Within r2SCAN, a neutral N vacancy in Y3Hf4N8 in C2/m is found to have a total magnetic moment change ΔM upon vacancy formation of 0.00 μB.
Nb2NiS5 in Cmcm was studied in r2SCAN+rVV10, where its net magnetization equals 0.00 Bohr magnetons per atom.
The (10-10) facet of Ta3GaC2 in P63/mmc was studied in r2SCAN, where its workfunction equals 3.84 eV.
Sc5Ge4 in Pnma was studied in r2SCAN, where its net magnetization equals 0.00 Bohr magnetons per atom.
Within r2SCAN+U, FeAl7W8O32 in Cm (remark: the magnetic order is undecided) is found to have a net magnetization of 0.10 Bohr magnetons per atom.
Within LDA, TiGeSi in C2/c is found to have a formation energy from the elements of -0.57 eV per atom.
Within HSE06, orthorhombic NdGaO3 is found to have a volume of 11.6 Å^3/atom. When it is measured, the volume is 11.44 Å³/atom (diffraction).
Within r2SCAN, the (311) facet of Hg27OS26 in F-43m is found to have a surface energy of 0.37 J/m2.
Within r2SCAN+rVV10, PtSbI in Pmmn is found to have a density ρ of 8.33 g cm⁻³, an energy relative to the most stable decomposition products of -4 meV/atom, a cohesive energy (E_coh) of 3.83 eV per atom and an electronic density of states at the Fermi level N(EF) of 0.23 per eV per atom.
Interstitial Co in CuGa5O8 in F-43m was studied in r2SCAN, where its partial atomic volume of a single added Co atom equals 16.0 Å^3 and its change in total magnetization of the cell upon insertion of one Co atom equals 2.76 μB.
alpha-NaVO3 in C2/c was studied in r2SCAN, where its formation energy from the elements equals -2.50 eV per atom. As measured, it has a formation enthalpy of -1151 kJ/mol (298 K).
ZrCu6Si2 in P4/mmm was studied in r2SCAN, where its volume equals 13.1 Å^3/atom.
Y7Cu3Te12 in P1 was studied in r2SCAN, where its density ρ equals 5.65 g cm⁻³, its energy relative to the most stable decomposition products equals 17 meV/atom and its cohesive energy (E_coh) equals 4.43 eV per atom.
SrAl2Si2O8 in P-3c1 was studied in r2SCAN, where its volume equals 13.7 Å^3/atom.
Hg4BeSe5 in I-4 was studied in HSE06, where its computed energy band gap equals 0.61 eV.
Within r2SCAN, KCu2AsS3 in P-1 is found to have an effective static dielectric constant seen by a point charge of 11.1.